Calculations on Ca3S2Te in P-3m1 with SOGGA11-X yield a computed smallest direct gap of 4.751 eV. With DFT (LDA), we obtain for GeO4Ti in Cc ((100) biaxial strain, ε = +1%) a computed smallest direct gap of 4.233 eV. Calculations on AlBaInTe4 in P4/nbm with r²SCAN+SOC yield a computed smallest direct gap of 1.196 eV. With DFT-PBEsol, we obtain for zinc blende BN a computed smallest direct gap of 8.790 eV. Measurements on BN (hexagonal layered, P63/mmc) find a smallest direct gap of 6.36 eV (film, 300 K, photocurrent excitation spectroscopy). Calculations on ordered In0.75Ga0.25P0.75As0.25 in Pmm2 (constrained to the In3GaP3Sb lattice) with vdW-DF-C09 (remark: doubtful: the gap is so narrow that the bands may be crossed or inverted) yield a computed smallest direct gap of 0.106 eV. Calculations on ordered BaMg0.5Cd0.5ZnSe3 in C2/m ((010) biaxial strain, ε = +0.8%) with DFT-HSE06 yield a computed smallest direct gap of 2.889 eV. Calculations on ordered GaSe0.5S0.5 in R3m ((0001) biaxial strain, ε∥ = +2%, ε⊥ = 0) with BLYP+D3(BJ) yield a computed smallest direct gap of 0.951 eV. Calculations on ordered Rb0.5K0.5LiTe in P4mm with PBEsol+D3 yield a computed smallest direct gap of 2.156 eV. Calculations on VRuRhZn in F-43m with DFT-HSE06 (remark: doubtful) yield a computed smallest direct gap of 0.338 eV. With DFT (LDA), we obtain for OsRuSb4 in P2/m (remark: doubtful: the gap is so narrow that the bands may be crossed or inverted) a computed smallest direct gap of 0.531 eV. Calculations on HgLi2SSe3Sn in Cm with DFT (LDA) yield a computed smallest direct gap of 0.806 eV. Calculations on AuBr3 in P-1 (under an applied pressure of 4.5 GPa) with DD-RSH-CAM yield a computed smallest direct gap of 1.603 eV. Calculations on AsCa2ClMg2S2 in Imm2 with r²SCANh yield a computed smallest direct gap of 2.882 eV. Calculations on Cs2SiCl4Br2 in I4/mmm with DFT-HSE06 yield a computed smallest direct gap of 4.040 eV. Calculations on Ge3SeTe2 in Immm with DFT-r2SCAN yield a computed smallest direct gap of 0.163 eV. With DFT-PBEsol, we obtain for HgLi2SeSnTe3 in Cm a computed smallest direct gap of 0.461 eV. Calculations on ordered CdS0.8Te0.2 in R3m with PBE0 yield a computed smallest direct gap of 1.289 eV. In experiments on CdS0.8Te0.2 (alloy, wurtzite, P63mc), the optical gap is 2.0 eV (film, direct allowed transition, optical transmission). Calculations on Al3Ga3InN7 in R3m with HSEsol yield a computed smallest direct gap of 2.042 eV. Calculations on AgO2Rb in Pmmm (constrained to the KAgO2 lattice) with N12 yield a computed smallest direct gap of 1.290 eV. With DSH, we obtain for O6ScY3 in R-3 a computed smallest direct gap of 7.557 eV. With TM, we obtain for TiO2-II in Pbcn a computed smallest direct gap of 2.837 eV. Experimentally, TiO2 (anatase, I41/amd) has a smallest direct gap of 3.98 eV (experiment quoted from earlier work). Calculations on LiPSr in P-6m2 ((11-20) biaxial strain, ε = -1.2%) with DFT-HSE06 yield a computed smallest direct gap of 1.776 eV, an energy relative to the unstrained cell of 2.263 meV/atom and a mean in-plane stress, positive in tension of -1.384 GPa. Calculations on alpha-Cl2Mg in R-3m with SOGGA11-X yield a computed smallest direct gap of 8.910 eV. When it is measured, the band gap is 9.2 eV. With evGW0@r²SCAN, we obtain for Au2Cu2TiS4 in I-42m (on the lattice of Ag2Cu2TiS4) a computed smallest direct gap of 1.304 eV.